- Sr2Ge2S5 (P21/c, no. 14): r²SCAN bulk modulus 37 GPa
- C4H10N14O3 (P-1, no. 2): r2SCAN+rVV10 mean electron mass 9.70 electron masses
- Sr3LaMn2Ti2O12 (R-3m): r2SCAN+U energy above hull 16 meV/atom, density 5.66 g/cm³
- Mn2Co2Pd2GaAl (P-4m2): r²SCAN net moment 1.28 μB per atom
- Fe7Co (Immm): r²SCAN mean Bader basin volume (Fe) 11.5 Å³, mean Bader basin volume (Co) 12.0 Å³
- MoAs2S (C2/m, no. 12): r²SCAN mean Bader charge (Mo) 1.01 e, mean Bader charge (As) -0.15 e, mean Bader charge (S) -0.71 e
- C13H9CdN5S5 (P-1, no. 2): r2SCAN+rVV10 elastic constant (C24) -1.1 GPa, elastic constant (C25) 0.3 GPa, elastic constant (C26) -3.0 GPa, elastic constant (C34) 0.3 GPa, elastic constant (C35) -1.9 GPa, elastic constant (C36) 0.8 GPa
- Sc2SbN (P4/nmm, no. 129): r²SCAN colour CIELAB (L*) 69, colour CIELAB (a*) -1, colour CIELAB (b*) -1, colour CIELAB (C*) 1
- K3BS3 (P21/c, no. 14): r2SCAN+rVV10 shifted to the HSE06 gap onset of direct absorption at 1 per μm 3.83 eV, theoretical onset above band gap 0.11 eV, onset of direct absorption at 10 per μm 4.61 eV, direct absorption at 589 nm 0.00 per μm, efficiency of an ideal solar cell 0.5 μm thick by direct absorption 0.2 %
- KInP2S7 (C2, no. 5): r²SCAN elastic constant (C44) 4.3 GPa, elastic constant (C55) 2.5 GPa, elastic constant (C66) 15.2 GPa, elastic constant (C15) 3.7 GPa, elastic constant (C25) -0.9 GPa, elastic constant (C35) 1.4 GPa
- In7Bi (Fm-3m, no. 225): r²SCAN electrons per atom (filled shells, Bi 6p) 3.0, band centre from the Fermi level (filled shells, Bi 6p) -2.89 eV
- Ba2NiIr3O12 (C2/m): HSE sizes of the largest moments within atomic spheres (Ir) 0.88 μB, sizes of the largest moments within atomic spheres (O) 0.23 μB
- Ca2TiIr3Ge4 (P-4m2): r²SCAN field gradient Vzz (Ca) 0.86 ×10²¹ V/m², field gradient's asymmetry (Ca) 0.34, quadrupole coupling size (Ca) 0.844 MHz, highest NQR line (Ca) 0.179 MHz, field gradient Vzz (Ti) 3.02 ×10²¹ V/m², field gradient's asymmetry (Ti) 0.00
- BaGaPaO5 (C2/c): r2SCAN shifted to the HSE06 gap onset of direct absorption at 1 per μm 5.71 eV, theoretical onset above band gap 0.42 eV, onset of direct absorption at 10 per μm 6.09 eV, direct absorption at 589 nm 0.00 per μm, efficiency of an ideal solar cell 0.5 μm thick by direct absorption 0.0 %
- K2TlAuCl6 (P-1, no. 2): r2SCAN+rVV10 volume 28.0 Å³ per atom
- Nb2Pd (P4/nmm): r²SCAN plasma frequency 4.92 eV, rms Fermi velocity 4.54 ×10⁵ m/s, resistivity times mean free path 10.0 ×10⁻¹⁶ Ω m², lowest plasma frequency 3.94 eV, highest plasma frequency 5.34 eV, resistivity times mean free path along best axis 8.48 ×10⁻¹⁶ Ω m²
- La3MgC (Pm-3m, no. 221): r²SCAN states at the Fermi level per eV per atom of its element (La 5d) 1.54, states at the Fermi level per eV per atom of its element (La 4f) 0.13, states at the Fermi level per eV per atom of its element (C 2p) 0.59
- Cs2NaScP2 (Ibam): r2SCAN+rVV10 volume 30.7 Å³ per atom
- Zr2V2SnSi (P4mm, no. 99): r²SCAN electrons per atom (filled shells, Zr 4d) 3.2, band centre from the Fermi level (filled shells, Zr 4d) -1.77 eV, electrons per atom (filled shells, V 3d) 3.9, band centre from the Fermi level (filled shells, V 3d) -1.52 eV, electrons per atom (filled shells, Sn 5s) 1.3, band centre from the Fermi level (filled shells, Sn 5s) -8.14 eV
- ScZr3Ni2 (Pmc21): r²SCAN shear modulus 36.3 GPa, Young's modulus 97.2 GPa, Poisson ratio 0.34, density 6.30 g/cm³, hydrostatic bulk modulus 102 GPa, universal anisotropy index 0.09
- SrVO(PO4) (C2/c, no. 15): r2SCAN+U mean Bader charge (Sr) 1.67 e, mean Bader charge (V) 1.96 e, mean Bader charge (P) 3.86 e, mean Bader charge (O) -1.50 e
- Sr2Mg15Al2 (R-3m, no. 166): r²SCAN bulk modulus 36 GPa
- HfZrPt4Al2 (P-6m2, no. 187): r²SCAN interband ε2 (3 eV) 18, interband ε2 (5 eV) 9.2
- Sc4SbN3 (P63/mmc, no. 194): r²SCAN field gradient Vzz (Sb) -26.9 ×10²¹ V/m², field gradient's asymmetry (Sb) 0.00, quadrupole coupling size (Sb) 354 MHz, highest NQR line (Sb) 106 MHz
- ordered ZnTe0.25Se0.75 (R3m, no. 160): r2SCAN+rVV10 shifted to the HSE06 gap refractive index at 589 nm (across c) 2.72, refractive index at 589 nm (along c) 2.80
- Lu5Zr3Ni16As12 (P-62m, no. 189): r²SCAN energy of formation -0.85 eV per atom
- MgAgAu (Imm2): r²SCAN mean Bader basin volume (Mg) 5.8 Å³, mean Bader basin volume (Ag) 21.3 Å³, mean Bader basin volume (Au) 25.6 Å³
- MgMn2O4 (P1, no. 1): r2SCAN+U volume 10.7 Å³ per atom [observed: MgMn2O4 (I41/amd): volume 10.88 Å³/atom (diffraction)]
- Ba2YCr2F11 (P32, no. 145): r2SCAN+U distance to the next valence band of its spin 0.00 eV
- Cs2Au2SeS (Amm2, no. 38): r2SCAN+rVV10 electrons per atom (filled shells, Cs 5p) 6.0, band centre from the valence band top (filled shells, Cs 5p) -8.64 eV, electrons per atom (filled shells, Au 5d) 9.6, band centre from the valence band top (filled shells, Au 5d) -3.45 eV, electrons per atom (filled shells, Se 4p) 4.9, band centre from the valence band top (filled shells, Se 4p) -2.39 eV
- Ba4Bi2O9 (P-1): HSE theoretical band gap 2.23 eV
- ZnBeSi2O6 (Ibam): r2SCAN shifted to the HSE06 gap onset of direct absorption at 1 per μm 6.85 eV, theoretical onset above band gap 0.84 eV, onset of direct absorption at 10 per μm 7.92 eV, direct absorption at 589 nm 0.00 per μm, efficiency of an ideal solar cell 0.5 μm thick by direct absorption 0.0 %